DFT results

InAlP2 (space group P-4m2, #115), uniaxial strain ∥ [001]: +1% by PBEsol -> volume 23 Å³ per atom
HfSnSe4 (space group P4/mmm, #123), P = 4 GPa by PET-MAD-S 1.6 (machine-learned potential) -> volume 23 Å³ per atom
InAlS3 (space group Cm, #8), uniaxial strain ∥ [010]: -2% by PBE+D3(BJ) -> volume 20 Å³ per atom
Pb3Se2Te (space group C2/c, #15), (100)-plane biaxial strain: -2.4% by MACE-MPA-0 (machine-learned potential) -> volume 31 Å³ per atom
InGa5N6 (space group P31m, #157) by PET-MAD-S 1.6+D3(BJ) (machine-learned potential) -> volume 12 Å³ per atom
minium (red lead), uniaxial strain ∥ [100]: +1% by PET-OMAD-S (machine-learned potential) -> volume 19 Å³ per atom [observed: unstrained Pb3O4 (P42/mbc): volume 18.20 Å³/atom (293 K, diffraction)]
Bi2RuFeO6 (space group C2/m, #12) by MACE-MPA-0 (machine-learned potential) -> volume 13 Å³ per atom
PtNi3Si4 (space group Pm, #6) by PBE -> volume 13 Å³ per atom
YbZrWO6 (space group P4mm, #99) by r²SCAN -> volume 14 Å³ per atom
SnGeC14 (space group Amm2, #38) by PBE -> volume 8 Å³ per atom
ZrMoN2 (space group R-3m), +1.5% biaxial strain in the (0001) plane by PET-MAD-S 1.6 (machine-learned potential) -> volume 11 Å³ per atom
WMoO6 (space group P21, #4) by PBEsol -> volume 14 Å³ per atom
Si2N2O (space group Cmc21) by r²SCAN -> volume 12 Å³ per atom [observed: volume 11.70 Å³/atom (diffraction)]
Pt3Cd7 (space group Im-3m, #229) by r²SCAN -> volume 21 Å³ per atom
tungsten trisulfide (WS3) (space group P4/nmm, #129) by PET-OMat-S+D3(BJ) (machine-learned potential) -> volume 28 Å³ per atom
CeLaRu4 (space group F-43m, #216), P = 16 GPa by MACE-MPA-0 (machine-learned potential) -> volume 17 Å³ per atom